Simulation summary

Crystal & Symmetry & Case & Theory & Result & experiment \\
\hline
MgHg3Te4 & P-43m & - & HSE06 hybrid DFT & calculated smallest valence-to-conduction band separation at the same k-point 0.77 eV; calculated SOC-corrected band gap 0.47 eV & - \\
InAlGeS & I2$_{1}$2$_{1}$2$_{1}$ & - & HSE06 hybrid DFT & calculated smallest valence-to-conduction band separation at the same k-point 1.56 eV; calculated SOC-corrected band gap 1.47 eV & - \\
ordered Sr$_{0.25}$Ca$_{0.75}$O & Pm$\bar{3}$m & - & HSE06 hybrid DFT & calculated smallest valence-to-conduction band separation at the same k-point 5.02 eV & - \\
Cs$_{2}$GeO$_{2}$ & P$\bar{1}$ & - & HSE06 hybrid DFT & calculated smallest valence-to-conduction band separation at the same k-point 2.60 eV & - \\
Bi$_{6}$MoO$_{12}$ & R$\bar{3}$ & NSP calculation & r2SCAN meta-GGA & calculated smallest valence-to-conduction band separation at the same k-point 2.30 eV & - \\
MgAl$_{2}$GeN$_{4}$ & Pmn2$_{1}$ & - & HSE06 hybrid DFT & calculated smallest valence-to-conduction band separation at the same k-point 4.87 eV; calculated SOC-corrected band gap 4.87 eV; D$_{calc}$ 3.90 g/cm3; formation energy with respect to competing phases 6 meV/atom & - \\
LiCuAl$_{2}$Te$_{4}$ & I$\bar{4}$2m & - & HSE06 hybrid DFT & calculated smallest valence-to-conduction band separation at the same k-point 1.92 eV & - \\
MgInAlTe$_{4}$ & I$\bar{4}$ & - & HSE06 hybrid DFT & calculated smallest valence-to-conduction band separation at the same k-point 2.37 eV & - \\
zinc-blende GaAs & F-43m & - & HSE06 hybrid DFT & calculated smallest valence-to-conduction band separation at the same k-point 1.28 eV; D$_{calc}$ 5.24 g/cm3; formation energy with respect to competing phases -451 meV/atom & band gap = 1.4 eV (zincblende), density = 5.32 g/cm³ (semi-insulating) \\
BaYCuS3 & Cmcm & - & HSE06 hybrid DFT & calculated smallest valence-to-conduction band separation at the same k-point 2.36 eV & - \\
Cu$_{2}$GeO$_{3}$ & Cc & - & HSE06 hybrid DFT & calculated smallest valence-to-conduction band separation at the same k-point 1.76 eV; D$_{calc}$ 5.32 g/cm3; formation energy with respect to competing phases 139 meV/atom & - \\
Tl$_{2}$Hg$_{3}$S$_{4}$ & C2/c & - & HSE06 hybrid DFT & calculated smallest valence-to-conduction band separation at the same k-point 2.38 eV; calculated SOC-corrected band gap 2.23 eV & optical gap = 2.05 eV (at an unstated temperature) \\